β-TeO$_{3}$, under biaxial strain of -4.5% in the (11$\bar{2}$0) plane / evGW0@PBEsol / calculated smallest direct gap 4.022 eV
Ba$_{4}$O$_{3}$F$_{2}$ [C2/m] / PBEsol+D3 / calculated smallest direct gap 3.037 eV
BaN$_{6}$ [Fddd] / optB88-vdW / calculated smallest direct gap 3.841 eV
ordered Mg$_{0.25}$Hg$_{0.75}$Te [Amm2], in the CdHg$_{3}$Te$_{4}$ lattice / r2SCAN+rVV10 (remark: doubtful: the gap is so narrow that the bands may be crossed or inverted) / calculated smallest direct gap 0.054 eV
LiInAs [P-3m1], on the lattice of LiInP / PBEsol+D3(BJ) / calculated smallest direct gap 0.332 eV
Lu$_{2}$SrS$_{2}$H$_{4}$ [I4/mmm] / r2SCAN0 / calculated smallest direct gap 3.656 eV
hexagonal Ac2O3 [P-3m1], at 8 GPa / HSE12+SOC / calculated smallest direct gap 5.569 eV
RuYNaH$_{6}$ [F$\bar{4}$3m], under biaxial strain of -0.8% in the (111) plane / HSE / calculated smallest direct gap 4.011 eV
ordered ZnSn$_{0.5}$Ge$_{0.5}$P$_{2}$ [I$\bar{4}$], +1.2% shear deformation between [100] and [001] / MN15 / calculated smallest direct gap 3.172 eV
Ga3AlPAs3 [Amm2] / HSE / calculated smallest direct gap 1.734 eV
Sn$_{3}$S$_{5}$Te [P31m] / HSE / calculated smallest direct gap 1.862 eV
ordered In$_{0.5}$Ga$_{0.5}$S [R3m], +1% [0001] uniaxial strain, lateral dimensions fixed / HSE06+D3(BJ) / calculated smallest direct gap 2.036 eV / energy relative to the unstrained cell 0.319 meV/atom / uniaxial stress, positive in tension 0.429 GPa
B$_{2}$PAs [Pmc2$_{1}$], (001) biaxial strain, ε$_{∥}$ = +2.4%, ε$_{⊥}$ = 0 / HSE / calculated smallest direct gap 1.675 eV / energy relative to the unstrained cell 19.13 meV/atom / mean in-plane stress, positive in tension 9.667 GPa
TiSi$_{2}$O$_{6}$ [P$\bar{3}$1m] / r2SCAN+rVV10 / calculated smallest direct gap 2.889 eV
rhombohedral perovskite AlLaO$_{3}$, uniaxial [0001] strain of -1.6% / GGA-PBEsol / calculated smallest direct gap 3.896 eV [expt.: unstrained AlLaO3 (perovskite, R-3c): band gap 5.6 eV]
AlBNP [Pmc2$_{1}$] / evGW0@r2SCAN / calculated smallest direct gap 2.094 eV
MgCdTe2 [P-4m2], at 1.5 GPa / GLLB-SC / calculated smallest direct gap 2.749 eV
SnAgBr$_{3}$ [P1] / HSE / calculated smallest direct gap 3.389 eV
BiBaAsO$_{6}$ [P312], in the SrBiAsO$_{6}$ lattice / HSE / calculated smallest direct gap 3.399 eV
ordered Mg$_{0.75}$Zn$_{0.25}$Te [P$\bar{4}$3m], under biaxial strain of +1.5% in the (111) plane / HSE / calculated smallest direct gap 2.595 eV
In3GaP4 [Amm2], on the lattice of In3GaAs4 / GGA-PBEsol (remark: doubtful: the gap is so narrow that the bands may be crossed or inverted) / calculated smallest direct gap 0.023 eV [expt.: In0.75Ga0.25P (P63mc): band gap 1.6 eV (nanostructure, 10 K, photoluminescence assigned to band-to-band emission)]
SnSi$_{5}$ [Cmc2$_{1}$], in the GeSi$_{5}$ lattice / HSE / calculated smallest direct gap 0.781 eV
ZnAg$_{2}$SiSe$_{4}$ [I$\bar{4}$2m], in the Ag$_{2}$ZnSiS$_{4}$ lattice / HSE / calculated smallest direct gap 1.972 eV
ZnMg$_{2}$O$_{3}$ [P$\bar{6}$m2], (0001) biaxial strain, ε$_{∥}$ = +2%, ε$_{⊥}$ = 0 / HSE / calculated smallest direct gap 4.084 eV